DFT results

At the MACE-MPA-0 (a learned potential that was trained on PBE), at its own relaxed structure and not DFT's level, C14 Os2Y shows a volume of 18 Å³ per atom. At the r2SCAN+D4 level, zinc-blende boron monoarsenide shows a volume of 14 Å³ per atom. When it is measured, the volume is 13.63 Å³/atom (diffraction). According to revTPSS, tetragonal pentamolybdenum trisilicide has a volume of 14 Å³ per atom. Measurements on Mo5Si3 (I4/mcm) find a volume of 14.17 Å³/atom (diffraction). According to PBE, kagome iron monogermanide has a volume of 14 Å³ per atom. Experiment gives FeGe (P213) a volume of 12.89 Å³/atom (diffraction). At the BLYP level, tetragonal BaO2 [I4/mmm] shows a volume of 18 Å³ per atom. Experiment gives it a volume of 16.52 Å³/atom (diffraction). According to PBEsol, RbTiO(AsO4) [Pna21] has a volume of 15 Å³ per atom. When it is measured, the volume is 14.90 Å³/atom (295 K, diffraction). At the revPBE+D3 level, tetragonal Ta5Ge3 [I4/mcm, tetragonal] shows a volume of 16 Å³ per atom. At the r2SCAN0 level, monticellite (calcium magnesium orthosilicate) shows a volume of 12 Å³ per atom. In the lab, it shows a volume of 12.20 Å³/atom (diffraction). According to revPBE, SrCu2O2 [I41/amd] has a volume of 16 Å³ per atom. According to HSE06, D022 TiAl3 [I4/mmm] has a volume of 16 Å³ per atom. At the vdW-DF3-opt2 level, LiF [Fm-3m] shows a volume of 8 Å³ per atom. Experimentally, it has a volume of 8.17 Å³/atom (diffraction). According to LAK, tetragonal moly disilicide has a volume of 14 Å³ per atom. Experiment gives MoSi2 (I4/mmm) a volume of 13.42 Å³/atom (diffraction). According to LDA, monoclinic TaAlCa2O6 [P21/c, monoclinic] has a volume of 11 Å³ per atom. At the r2SCAN+D4 level, orthorhombic Ba4B11O20F [Cmc21, orthorhombic] shows a volume of 12 Å³ per atom. Experimentally, it has a volume of 12.04 Å³/atom (296 K, diffraction). According to r2SCAN+D3, BaTiSi3O9 [P-6c2] has a volume of 13 Å³ per atom. Measurements on it find a volume of 13.31 Å³/atom (diffraction). According to revTPSS, B2 PtSc has a volume of 17 Å³ per atom. In the lab, it shows a volume of 17.48 Å³/atom (diffraction). At the LAK level, Tl4Nb2S11 [P-1] shows a volume of 28 Å³ per atom. Experiment gives it a volume of 25.44 Å³/atom (diffraction). According to r2SCAN+D3, orthorhombic gadolinium ferrite has a volume of 11 Å³ per atom. Experiment gives it a volume of 11.50 Å³/atom (diffraction). According to revPBE+D3, orthorhombic VCuRb2S4 [Fddd, orthorhombic] has a volume of 26 Å³ per atom. Experiment gives it a volume of 26.55 Å³/atom (293 K, diffraction). At the optB88-vdW level, cubic Pb (metallic lead) [Fm-3m, cubic] shows a volume of 32 Å³ per atom. Experimentally, it has a volume of 30.33 Å³/atom (diffraction). At the RPBE level, hexagonal AlNiY [P-62m, hexagonal] shows a volume of 19 Å³ per atom. At the MACE-MPA-0 (a learned potential that was trained on PBE), at its own relaxed structure and not DFT's level, antifluorite rubidium sulphide shows a volume of 40 Å³ per atom. In the lab, it shows a volume of 37.31 Å³/atom (diffraction). At the PBEsol level, tetragonal Ti2Na2As2O [I4/mmm, tetragonal] shows a volume of 18 Å³ per atom. At the r2SCAN level, Mn2Nb Laves phase shows a volume of 15 Å³ per atom.